First-principles data

SiGe (P63/mmc) by GGA-PBEsol → average volume per atom 18 Å³ per atom
ScTaO4 (I-4m2), -1.5% axial strain in the [100] direction by r²SCAN → average volume per atom 13 Å³ per atom
In2GaAlAs4 (Cm) by GGA-PBE → average volume per atom 27 Å³ per atom
LuCoTeSe (P3m1) by GGA-PBEsol → average volume per atom 20 Å³ per atom
Y3Pt2Ga9 (Immm), biaxial ε∥ = +1%, (100) plane by GGA-PBE → average volume per atom 19 Å³ per atom
In3PAs2 (I-4m2) by PW91 → average volume per atom 28 Å³ per atom
wüstite (FeO) by GGA-PBEsol → average volume per atom 10 Å³ per atom [measured: volume = 10.12 Å³/atom (298 K, diffraction)]
Ga3Al2As3Sb2 (I-4m2) by GGA-PBEsol → average volume per atom 26 Å³ per atom
Li4CoZnIn2 (R3m), -1.6% biaxial strain in the (10-10) plane by CHGNet 0.3.0 (machine-learned potential) → average volume per atom 15 Å³ per atom
Pb8S2Se3Te3 (Pmm2) by GGA-PBE → average volume per atom 32 Å³ per atom
ZrNi5 (F-43m) by GGA-PBEsol → average volume per atom 12 Å³ per atom
tetragonal YOCl by PET-OMat-S (machine-learned potential) → average volume per atom 17 Å³ per atom [measured: volume = 16.75 Å³/atom (diffraction)]
Pb2HfTiS6 (Pmm2), at 2 GPa by CHGNet 0.3.0 (machine-learned potential) → average volume per atom 24 Å³ per atom
LaCrO3 (Pnma), collinear AFM, moments changing sign from one (010) plane to the next by GGA-PBE → average volume per atom 12 Å³ per atom [measured: LaCrO3 (Pnma): volume = 11.71 Å³/atom (298 K, diffraction)]
Pt3Pd5 (Cmm2), biaxial ε∥ = +2%, (001) plane by EAM (force field) → average volume per atom 15 Å³ per atom
η2-AlCu (C2/m) by GGA-PBEsol → average volume per atom 14 Å³ per atom [measured: volume = 14.03 Å³/atom (diffraction)]
NiSb2 (Pnnm) by MACE-MPA-0 (machine-learned potential) → average volume per atom 22 Å³ per atom [measured: volume = 19.00 Å³/atom (diffraction)]
Zr9Re4Ni (P6_3/mmc) by GGA-PBE → average volume per atom 20 Å³ per atom
ordered Ta0.5Nb0.5Al3 (C2/m) by PET-OMat-S (machine-learned potential) → average volume per atom 16 Å³ per atom
Ru5Rh (Pmm2) by PET-OMAD-S (machine-learned potential) → average volume per atom 13 Å³ per atom
Cu2PBr (P-6m2), 4 GPa by PBE+D3(BJ) → average volume per atom 19 Å³ per atom
Mo3Ru5 (Pmm2), biaxial ε∥ = +1.5%, (001) plane by r²SCAN → average volume per atom 15 Å³ per atom
GeBiSbTe4 (R-3m), at 2 GPa by rVV10 → average volume per atom 32 Å³ per atom
HgIn5 (P-6m2) by r²SCAN → average volume per atom 26 Å³ per atom
Pd3Bi2Se2 (C2/m), biaxial ε∥ = +2%, (100) plane by PET-OMat-S (machine-learned potential) → average volume per atom 23 Å³ per atom
Bi2Al4O9 (Pbam) by PET-OMat-S+D3(BJ) (machine-learned potential) → average volume per atom 12 Å³ per atom [measured: volume = 11.87 Å³/atom (diffraction)]
ordered Sn0.5Ge0.5 (P6_3mc) by PET-MAD-S 1.6 (machine-learned potential) → average volume per atom 29 Å³ per atom
CuLaNb2O7 (I-4m2) by SevenNet-l3i5 (machine-learned potential) → average volume per atom 14 Å³ per atom
Au by PET-OMat-S (machine-learned potential) → average volume per atom 18 Å³ per atom [measured: volume = 16.96 Å³/atom (diffraction)]
In2GaSbAs2 (Imm2) by SevenNet-0 (machine-learned potential) → average volume per atom 30 Å³ per atom
Hf3Nb4C3N4 (Cm), -1% axial strain in the [010] direction by SevenNet-l3i5 (machine-learned potential) → average volume per atom 12 Å³ per atom
K3GaS3 (P2_1/c) by GGA-PBE → average volume per atom 29 Å³ per atom